Within TPSS, BeHgS2 [I-42d] is found to have a V/N of 19.6 Å³ per atom.
Within HSE06 hybrid DFT, Br4GaMoO [C2, no. 5] (lattice parameters set to MoGaOCl4 values) is found to have a magnetic moment per atom of 0.14 μ_B/atom.
Cs4LiNa3Se4 [I-42m, no. 121] was studied in r2SCAN meta-GGA, where its theoretical density equals 3.915 g/cm^3, its average nearest-neighbor distance ⟨d_NN⟩ equals 3.120 Å, its lattice parameter along the a axis equals 6.976 Å, its cell length c equals 16.09 Å, its average distance d_avg from Na to the 4 nearest atoms equals 2.920 Å and its average distance d_avg from Li to the 4 nearest atoms equals 2.810 Å.
F6HgPb [R-3, no. 148] was studied in r2SCAN meta-GGA, where its V/N equals 16.0 Å³ per atom.
Within HSE06 hybrid DFT, GeO8Si3 [P2, no. 3] (remark: doubtful: it includes the strain energy of another functional's geometry) is found to have an excess enthalpy over a mechanical mixture of Pbcn GeO2 and Pbcn SiO2 of 13.78 meV per atom.
Within BLYP, AuLaMn2 [R3m, no. 160] (remark: not the ground state) is found to have a computed bandgap of 0.00 eV.
CHgN2 [P21/c, no. 14] (uniaxial strain ε = -2.4% along [001]) was studied in DD-RSH-CAM, where its computed bandgap equals 3.95 eV.
GaZr5 [P4/mmm, no. 123] was studied in DFT (PBEsol) (remark: without LO-TO splitting), where its top zone-centre optical mode equals 200 cm^-1.
AsBr2Cd3Cl [Pm, no. 6] was studied in DFT (PBEsol) (remark: doubtful), where its low-frequency dielectric constant equals 8.9.
SnSiGe2 [Fmm2] (+1.5% biaxial strain in the (010) plane) was studied in r2SCAN meta-GGA, where its longest center-to-vertex distance in the Si coordination polyhedron equals 2.591 Å and its lattice strain perpendicular to the (010) planes equals -1.218 %.
Hg2MgS4Zn [R3m, no. 160] was studied in PBEsol+D3(BJ), where its computed bandgap equals 0.73 eV.
Within r2SCAN meta-GGA, AgBiI6In2 [R3, no. 146] is found to have an effective mass of electrons of 0.41 m0.
Within r2SCAN meta-GGA, Ge2HfO8Si [Cmm2, no. 35] is found to have a V/N of 9.7 Å³ per atom.
Within PET-OMat-S (machine-learned potential), Au2CaHf [P4/mmm, no. 123] is found to have a G_Hill of 26.56 GPa, a VRH Young's modulus of 71.02 GPa, an elastic stiffness coefficient c11 of 96.21 GPa, an elastic stiffness coefficient c12 of 67.45 GPa, an elastic stiffness coefficient c13 of 52.55 GPa and an elastic stiffness coefficient c33 of 116.5 GPa.
Within r2SCAN+D3(BJ), 4H-Ge (uniaxial strain ε = -1.6% along [11-20]) is found to have a total energy per atom referenced to zero strain of 2.726 meV per atom and a stress along the uniaxial loading direction (positive for tension) of -2.418 GPa.
CuNi6Ta [P-6m2, no. 187] was studied in HISS, where its computed bandgap equals 0.00 eV.
Within HSE12s, BaGeAs2O8 [C2/m] (-3% biaxial strain in the (001) plane, other dimensions held) is found to have a computed bandgap of 5.77 eV.
Within DFT (PBEsol), AlNaO6PbSn [R3, no. 146] is found to have a G_Hill of 70.14 GPa, a VRH Young's modulus of 178.3 GPa, an elastic stiffness coefficient c11 of 244.5 GPa, an elastic stiffness coefficient c12 of 102.7 GPa, an elastic stiffness coefficient c13 of 70.32 GPa and an elastic stiffness coefficient c33 of 202.8 GPa.
CaNi2Zr2 [I4/mmm, no. 139] (lattice parameters set to CaZr2Ir2 values) was studied in DFT-LDA, where its electronic DOS in a window of about ±0.2 eV centered on the Fermi energy equals 0.842 states/eV per atom.
Within r2SCAN+rVV10, Mo4S3SeTe4 [P3m1] (-0.8% biaxial strain in the (0001) plane) is found to have a V/N of 21.6 Å³ per atom.
AlAsGaSb [P3m1, no. 156] ((0001)-plane biaxial strain: -3.6%, cell clamped out of plane) was studied in Hartree-Fock, where its computed direct band gap equals 6.549 eV.
Within HSE06 hybrid DFT, Ag2GaInSeTe3 [P1, no. 1] (at 6 GPa) is found to have a V/N of 27.6 Å³ per atom.
K2PtS2 [Immm] was studied in DFT (PBEsol), where its V/N equals 23.6 Å³ per atom. In the lab, it shows a volume of 23.82 Å³/atom (diffraction).
CuHfZn2 [F-43m, no. 216] was studied in TM, where its electronic DOS in a window of about ±0.2 eV centered on the Fermi energy equals 0.317 states/eV per atom and its Fermi-surface average of v_F equals 7.322 10⁵ m/s.
Within DFT (PBEsol), CdMgS2 [Pmn21, no. 31] (uniaxial strain ε = +1.2% along [001]) is found to have a V/N of 23.6 Å³ per atom.
Within rev-vdW-DF2, CN2SiTi4 [Pmm2, no. 25] (remark: doubtful: it includes the strain energy of another functional's geometry) is found to have a formation energy per atom of -0.90 eV atom⁻¹.
AlCo4Nb [F-43m, no. 216] (uniaxial strain ∥ [001]: +1.5%, transverse dimensions constant) was studied in r2SCAN meta-GGA, where its electronic DOS in a window of about ±0.2 eV centered on the Fermi energy equals 1.188 states/eV per atom, its total energy per atom referenced to zero strain equals 2.853 meV per atom and its stress along the uniaxial loading direction (positive for tension) equals 4.967 GPa.
SbFeO3 [Pm] was studied in HSE06 hybrid DFT (remark: not the ground state), where its magnetic moment per atom equals 1.00 μ_B/atom.
MoO5W [Amm2, no. 38] was studied in MACE-MPA-0 (machine-learned potential), where its G_Hill equals 54.91 GPa, its VRH Young's modulus equals 147.8 GPa, its Poisson's ratio from the Hill-averaged bulk and shear moduli equals 0.346, its longitudinal sound speed in the polycrystalline material equals 6.257 km/s, its isotropic aggregate V_S equals 3.035 km/s and its θ_D from the mean sound velocity equals 418.2 K.
Within PET-OMat-S (machine-learned potential), Cd3Hg3Se5Te [P3m1, no. 156] is found to have a G_Hill of 14.13 GPa, a VRH Young's modulus of 37.98 GPa, an elastic stiffness coefficient c11 of 64.05 GPa, an elastic stiffness coefficient c12 of 30.34 GPa, an elastic stiffness coefficient c13 of 26.94 GPa and an elastic stiffness coefficient c33 of 68.46 GPa.
AgTlSnCl5F [P1] was studied in DFT (PBEsol), where its V/N equals 27.0 Å³ per atom.
KNbO3 [Amm2, no. 38] was studied in DFT (PBEsol), where its lowest optical-branch frequency at the BZ center (negative for an imaginary mode) equals -49.67 cm^-1, its average ε_∞ equals 5.551 and its orientationally averaged refractive index in the long-wavelength limit equals 2.356. In the lab, it shows an electronic permittivity of 4.5 (single crystal, at 1060 nm, square of refractive index at 1.06 um) and a refractive index of 2.21 (single crystal).